{"compound": "In3Al2P3Sb2", "space_group": "Imm2, no. 44", "system": "-1% strain applied along the [100] axis", "method": "evGW0@r²SCAN", "calculated bandgap [eV]": 1.2}
{"compound": "Mg2Ge2S3Se", "space_group": "C2/m", "system": "on the lattice of Mg2Mn2S3Se", "method": "HSE06", "calculated bandgap [eV]": 0.7}
{"compound": "Y3PtCd2", "space_group": "P-3m1, no. 164", "method": "TM", "calculated bandgap [eV]": 0.0}
{"compound": "Pb4Sn3S7", "space_group": "Imm2, no. 44", "system": "-4.5% strain applied along the [100] axis", "method": "HSE12", "calculated bandgap [eV]": 0.0}
{"compound": "BaSrMn4O8", "space_group": "P-31m, no. 162", "method": "HSE06", "calculated bandgap [eV]": 0.0}
{"compound": "beta-copper(I) gallium oxide", "system": "-2.4% biaxial strain parallel to (010), zero out-of-plane strain", "method": "PBEsol", "remark": "doubtful: the gap is so narrow that the bands may be crossed or inverted", "calculated bandgap [eV]": 0.1, "experimental value": "unstrained CuGaO2 (Pna21): band gap = 1.47 eV (powder, diffuse reflectance absorption edge)"}
{"compound": "Sn7S5Se2", "space_group": "C2/m, no. 12", "system": "in the unit cell of Cd7S5Se2", "method": "PBEsol", "calculated bandgap [eV]": 0.0}
{"compound": "ZrSn2S6", "space_group": "P-31m", "system": "P-31m order with 33% unlike pairs", "method": "r²SCAN50", "calculated bandgap [eV]": 4.0}
{"compound": "Ni4Cu3Zn", "space_group": "I4/mmm, no. 139", "system": "biaxially strained by -0.8% in the (100) plane", "method": "MGGAC", "calculated bandgap [eV]": 0.0}
{"compound": "TiIn2AlO6", "space_group": "R3", "system": "+2% biaxial strain in the (0001) plane", "method": "PBEsol", "calculated bandgap [eV]": 0.0}
{"compound": "NaCl", "space_group": "R3m", "system": "-3% biaxial strain in the (11-20) plane", "method": "PBEsol", "calculated bandgap [eV]": 4.7, "experimental value": "unstrained NaCl (rock-salt, Fm-3m): band gap = 8.5 eV (approximate)"}
{"compound": "Sc2H2FBr3", "space_group": "P3m1, no. 156", "system": "under +6.75% shear between [11-20] and [0001]", "method": "GW (G0W0 from r²SCAN)", "calculated bandgap [eV]": 4.9}
{"compound": "Mg2Pb2ZnSe5", "space_group": "Imm2, no. 44", "method": "B3LYP", "calculated bandgap [eV]": 2.3}
{"compound": "BaAl2ZrO6", "space_group": "R32, no. 155", "system": "in the unit cell of BaAl2TiO6", "method": "GW (G0W0 from r²SCAN)", "calculated bandgap [eV]": 4.8}
{"compound": "CaAgSb", "space_group": "Pnma, no. 62", "system": "biaxially strained by +0.5% in the (001) plane", "method": "r²SCAN", "calculated bandgap [eV]": 0.1}
{"compound": "Ca3Cu2O5", "space_group": "Immm, no. 71", "method": "PBEsol+DMFT", "remark": "doubtful: the run may have ended in a false, metastable or unconverged electronic or spin state", "calculated bandgap [eV]": 0.3}